First-principles data

When neighborite (NaMgF3) (+1.5% axial strain in the [100] direction) is calculated with SevenNet-l3i5 (machine-learned potential), the volume is 11.8 A^3/atom. Experiment gives unstrained NaMgF3 (Pnma) a volume of 11.29 Å³/atom (diffraction). We ran GFN1-xTB (tight binding) on CuAu-ordered Ga2PAs and found that its volume is 23.2 A^3/atom. When Zr4Co13C4 (space group Cmmm, #65) is calculated with DFT-PBE, the volume is 11.9 A^3/atom. When ScSbSeTe2 (space group R3m, #160) is calculated with DFT (LDA), the volume is 27.4 A^3/atom. We ran MACE-MPA-0+D3(BJ) (machine-learned potential) on Sc3In2N5 (space group I4/mmm, #139) (ε_biax = +3% in the (001) plane) and found that its volume is 12.3 A^3/atom. When Pb3MgSnS5 (space group I4mm) (+2% biaxial strain in the (100) plane) is calculated with SevenNet-l3i5 (machine-learned potential), the volume is 25.9 A^3/atom. We ran MACE-MPA-0 (machine-learned potential) on Ta2VC3 (space group Immm, #71) (ε_biax = +1.2% in the (001) plane) and found that its volume is 10.7 A^3/atom. We ran DFT-PBEsol on YNbO4 (space group P-4m2, #115) (pressure: 2 GPa) and found that its volume is 11.1 A^3/atom. When YNbO4 (C2/c) at ambient pressure is measured, the volume is 12.22 Å³/atom (diffraction). We ran DFT-PBEsol on SiGe2N4 (space group P21/m) and found that its volume is 11.9 A^3/atom. We ran DFT-PBEsol on CsKBr2 (space group P-3m1, #164) (ε_biax = +0.75% in the (0001) plane) and found that its volume is 41.0 A^3/atom. When Pb6S3Se2Te (space group P2/m, #10) is calculated with PET-OMat-S (machine-learned potential), the volume is 29.5 A^3/atom. When CoPd (space group R-3m, #166) (-1% axial strain in the [0001] direction) is calculated with MEAM (force field), the volume is 13.2 A^3/atom. When InFe2GaO6 (space group P-3m1, #164) (opposite spins on successive (0001) layers) is calculated with DFT-PBEsol, the volume is 10.5 A^3/atom. We ran MACE-MPA-0 (machine-learned potential) on cadmium thiogallate (CdGa2S4) and found that its volume is 23.6 A^3/atom. As measured, CdGa2S4 (I-4) has a volume of 22.37 Å³/atom (diffraction). When Ruddlesden–Popper Sr3V2O7 (space group I4/mmm) is calculated with DFT-r2SCAN, the volume is 12.3 A^3/atom. When PtRh2Al3 (space group Cmmm, #65) is calculated with DFT-PBE, the volume is 13.9 A^3/atom. We ran MACE-MPA-0+D3(BJ) (machine-learned potential) on MgZn5S6 (space group P3m1) and found that its volume is 20.0 A^3/atom. We ran MS2 on MoTaW2 (space group P4/mmm, #123) and found that its volume is 15.9 A^3/atom. We ran DFT-r2SCAN on cubic Ba2BiSbO6 (ε_biax = +2.4% in the (001) plane) and found that its volume is 16.4 A^3/atom. As measured, unstrained Ba2BiSbO6 (Fm-3m) has a volume of 15.79 Å³/atom (diffraction). We ran SevenNet-0 (machine-learned potential) on BaPbZr2O6 (space group Pmm2, #25) (ε_biax = +1.5% in the (001) plane) and found that its volume is 15.6 A^3/atom. When HfWNbN3 (space group Imm2, #44) (pressure: 16 GPa) is calculated with MACE-MPA-0 (machine-learned potential), the volume is 10.7 A^3/atom. We ran revTPSS on HfSnO4 (space group P-4m2, #115) and found that its volume is 11.3 A^3/atom. We ran MACE-MPA-0 (machine-learned potential) on GeO2 (space group P213, #198) and found that its volume is 17.1 A^3/atom. In experiments on GeO2 (P42/mnm), the volume is 9.26 Å³/atom (diffraction). When BaHfO2S (space group P4/mmm, #123) (pressure: 3 GPa) is calculated with DFT-PBE, the volume is 18.0 A^3/atom. We ran MACE-MPA-0 (machine-learned potential) on CsTiBr3 (space group P63/mmc, #194) (+2% axial strain in the [1-100] direction) and found that its volume is 34.6 A^3/atom. Measurements on unstrained CsTiBr3 (P63/mmc) find a volume of 32.27 Å³/atom (diffraction). When BP (space group P-6m2, #187) is calculated with rev-vdW-DF2, the volume is 16.0 A^3/atom. In the lab, BP (F-43m) shows a volume of 11.68 Å³/atom (diffraction). We ran optB88-vdW on HfTi4N5 (space group Immm, #71) and found that its volume is 10.1 A^3/atom. When hcp Pd (space group P63/mmc, #194) is calculated with DFT-r2SCAN, the volume is 15.1 A^3/atom. Experiment gives Pd (Fm-3m) a volume of 14.75 Å³/atom (diffraction). When SrSn2O3 (space group P4/nmm, #129) is calculated with rev-vdW-DF2, the volume is 21.4 A^3/atom. When TiSiO4 (space group P2, #3) is calculated with DFT-PBE, the volume is 16.7 A^3/atom. We ran PET-OMat-S (machine-learned potential) on monoclinic LiYO2 (ε_biax = -2.4% in the (001) plane) and found that its volume is 12.8 A^3/atom. As measured, unstrained LiYO2 (P21/c) has a volume of 12.87 Å³/atom (diffraction). We ran DFT-PBE on HfWO4 (space group Cmmm, #65) and found that its volume is 12.2 A^3/atom.